Calculated properties

DFT-PBEsol predicts that Hf$_{3}$N$_{4}$ (I$\bar{4}$3d) has an a of 7.507 Å, a density of 9.288 g/cc, an average nearest-neighbor distance ⟨d$_{NN}$⟩ of 2.042 Å, a smallest first-neighbour distance of nitrogen of 2.042 Å and a largest N–ligand distance in the first coordination shell of 2.042 Å. Measurements on Hf3N4 (cubic (c-Hf3N4), I-43d) find a density of 13.06 g/cm³.
DFT-PBEsol predicts that 3R-CuRhO$_{2}$ (-1.5% equibiaxial strain in (0001)) has an a of 3.024 Å, a unit-cell edge length c of 17.16 Å, a density of 7.273 g/cc, an average nearest-neighbor distance ⟨d$_{NN}$⟩ of 1.880 Å, a smallest first-neighbour distance of rhodium of 2.027 Å and a largest Rh–ligand distance in the first coordination shell of 2.027 Å. In the lab, unstrained CuRhO2 (R-3m) shows a = 3.082, c = 17.094 Å (powder X-ray diffraction at room temperature).
DFT (LDA) predicts that ordered AgIn$_{0.5}$Ga$_{0.5}$Te$_{2}$ (Fmm2) (under uniaxial strain of +1.2% in the [010] direction) has an a of 8.775 Å, a length of lattice vector b of 8.910 Å, a unit-cell edge length c of 12.52 Å, a density of 6.178 g/cc, an average nearest-neighbor distance ⟨d$_{NN}$⟩ of 2.671 Å and a smallest first-neighbour distance of indium of 2.811 Å.
DFT-PBEsol predicts that ordered PtSi$_{0.25}$Ge$_{0.75}$ (Pm) (under 6 GPa pressure) has an a of 5.650 Å, a length of lattice vector b of 3.641 Å, a unit-cell edge length c of 5.974 Å, a density of 13.87 g/cc, an average nearest-neighbor distance ⟨d$_{NN}$⟩ of 2.453 Å and a ⟨d⟩ from the Pt site to its 10 NNs of 2.690 Å.
DFT-PBEsol gives chalcopyrite CuBS$_{2}$ (-2.4% equibiaxial strain in (001)) an a of 4.827 Å, a unit-cell edge length c of 9.241 Å, a density of 4.271 g/cc, an average nearest-neighbor distance ⟨d$_{NN}$⟩ of 2.000 Å, a smallest first-neighbour distance of sulfur of 1.929 Å and a largest S–ligand distance in the first coordination shell of 1.929 Å. In the lab, unstrained CuBS2 (I-42d) shows a = 5.044, c = 8.947 Å (powder X-ray diffraction).
DFT-PBE predicts that Sn9Ni3Nd (R32) has an a of 7.860 Å and a unit-cell edge length c of 34.40 Å.
DFT-PBEsol gives Pb4SSe2Te (Pmm2) an a of 4.325 Å, a length of lattice vector b of 6.161 Å, a unit-cell edge length c of 8.705 Å, a density of 8.208 g/cc and an average nearest-neighbor distance ⟨d$_{NN}$⟩ of 2.980 Å.
DFT-PBE predicts that Fe2Co3Cu3 (P4mm) (+3.6% biaxial strain in the (001) plane) has an a of 3.755 Å, a unit-cell edge length c of 6.655 Å, a density of 8.477 g/cc, an average nearest-neighbor distance ⟨d$_{NN}$⟩ of 2.462 Å, a smallest first-neighbour distance of copper of 2.513 Å and a largest Cu–ligand distance in the first coordination shell of 2.659 Å.